Simulation summary

formula & space group & functional & V/N [Å³/atom] & experiment \\
\hline
L10 silver antimony telluride & - & SevenNet-l3i5 (machine-learned potential) & 28.8 & volume = 27.91 Å³/atom (293 K, diffraction) \\
Ge2N2O & Cmc21 & r²SCAN & 13.8 & volume = 13.68 Å³/atom (diffraction) \\